Simulation summary

AuLu₂Ni₈Zn in #115 was studied in PET-OMat-S (machine-learned potential), where its atomic volume equals 13.5 Å3/atom. Within r2SCAN+rVV10, Br₂MoO in #12 is found to have an atomic volume of 21.4 Å3/atom. Within DFT (PBEsol), wadsleyite (Mg₂O₄Si) in #74 ((001) in-plane biaxial strain of +1.2%) is found to have an atomic volume of 9.8 Å3/atom. In the lab, unstrained Mg2O4Si (Imma) shows a volume of 9.62 Å³/atom (diffraction). Within SevenNet-0 (machine-learned potential), C₆Cs₂LiN₆Ru in #225 is found to have an atomic volume of 20.0 Å3/atom. AgI3 in R-3m (at 1.5 GPa) was studied in HSE06 hybrid DFT, where its atomic volume equals 37.6 Å3/atom. Hg₂MgS₃ in #9 was studied in MACE-MPA-0 (machine-learned potential), where its atomic volume equals 25.7 Å3/atom. ordered BaZn₃.₅Cd₀.₅ in #115 (under uniaxial strain of +1% in the [110] direction) was studied in DFT (PBEsol), where its atomic volume equals 21.9 Å3/atom. Within rMS-RPBEl, SnGa2GeP4 in Fmm2 is found to have an atomic volume of 21.7 Å3/atom. Within r2SCAN meta-GGA, ordered Sn₀.₅Ge₀.₅Pb₂ in #8 (under uniaxial strain of -2% in the [010] direction) is found to have an atomic volume of 37.1 Å3/atom. Ag₃GdIn₃Y₂ in #38 ((001) in-plane biaxial strain of +1%) was studied in PET-OMat-S (machine-learned potential), where its atomic volume equals 24.1 Å3/atom. Within r2SCAN meta-GGA, Ca₃Cd₄In₂ in #12 is found to have an atomic volume of 26.1 Å3/atom. Within PET-MAD-S 1.6 (machine-learned potential), Br₅CuLi₄ in #160 is found to have an atomic volume of 24.2 Å3/atom. CdO₃Ti in #62 was studied in DFT (PBEsol), where its atomic volume equals 10.9 Å3/atom. Experimentally, CdO3Ti (Pna21) has a volume of 11.03 Å³/atom (diffraction). AlNb₃TiW₃ in #146 (under uniaxial strain of +1.5% in the [11-20] direction) was studied in r2SCAN meta-GGA, where its atomic volume equals 16.7 Å3/atom. Within r2SCAN meta-GGA, PdPtS₄ in #29 is found to have an atomic volume of 17.1 Å3/atom. Within DFT (PBEsol), Al₅Ni₂Ti in #139 is found to have an atomic volume of 13.6 Å3/atom. ordered CdSe₀.₂₅Te₀.₂₅S₀.₅ in #38 ((100) in-plane biaxial strain of +1.6%) was studied in r2SCAN meta-GGA, where its atomic volume equals 29.1 Å3/atom. La₂NiPdPt₈ in #191 ((10-10) in-plane biaxial strain of +2%) was studied in DFT (PBEsol), where its atomic volume equals 18.2 Å3/atom. A15 AlNb₃ in #223 (at a pressure of 1.5 GPa) was studied in HISS, where its atomic volume equals 17.1 Å3/atom. GePdTi in #189 (under uniaxial strain of +0.8% in the [0001] direction) was studied in HSE12s, where its atomic volume equals 15.4 Å3/atom. In the lab, unstrained GePdTi (P-62m) shows a volume of 15.52 Å³/atom (293 K, diffraction). Ge₂Si in #139 was studied in DFT (PBEsol), where its atomic volume equals 19.1 Å3/atom. Cu₃SbSe₄ in #42 was studied in PET-OMat-S (machine-learned potential), where its atomic volume equals 23.3 Å3/atom. Experiment gives Cu3SbSe4 (I-42m) a volume of 22.59 Å³/atom (diffraction). Within r2SCAN meta-GGA, As₄Cu₂Sr₃Zn₂ in #164 ((0001) in-plane biaxial strain of +1.2%) is found to have an atomic volume of 22.8 Å3/atom. BaMn₄O₇ in #176 was studied in SevenNet-0 (machine-learned potential) (remark: not the ground state), where its atomic volume equals 14.0 Å3/atom.